DFT results

NiFe in Pmmn by r²SCAN → magnetic moment 1.71 μ_B/atom [observed: Fe0.5Ni0.5 (alloy, Fm-3m): saturation moment per atom 1.65 μB (magnetisation)]
Mn2SeSO8 in Amm2, antiferromagnetic order between adjacent (100) planes by rSCAN → magnetic moment 0.00 μ_B/atom
CdMnSeTe in R3m by PBE+U (remark: not the ground state) → magnetic moment 1.25 μ_B/atom
MnBiS2Cl in C2/m, (001)-plane biaxial strain: +3%, cell clamped out of plane by GGA-PBEsol → magnetic moment 1.00 μ_B/atom
CrPS4 in C2/m, -1.5% biaxial strain in the (001) plane by LDA → magnetic moment 0.50 μ_B/atom
CrTiCN in Cm, (001)-plane biaxial strain: +3.6%, cell clamped out of plane by GGA-PBEsol → magnetic moment 0.00 μ_B/atom
Pb2TiMoO6 in Fm-3m by GGA-PBE (remark: doubtful) → magnetic moment 0.07 μ_B/atom
B1 neodymium monosulfide by r²SCAN → magnetic moment 1.78 μ_B/atom
cubic TlCrF3 by GGA-PBEsol → magnetic moment 0.80 μ_B/atom
cobalt disulphide (CoS2) in Pa-3, at 3 gigapascals by HSE → magnetic moment 0.33 μ_B/atom [observed: CoS2 (pyrite, Pa-3) at ambient pressure: saturation moment per atom 0.28 μB]
CoZrO3 in R3c by GGA-PBE → magnetic moment 0.00 μ_B/atom
titanium(III) nitride (TiN) in I4/mmm by LDA (VWN) → magnetic moment 0.00 μ_B/atom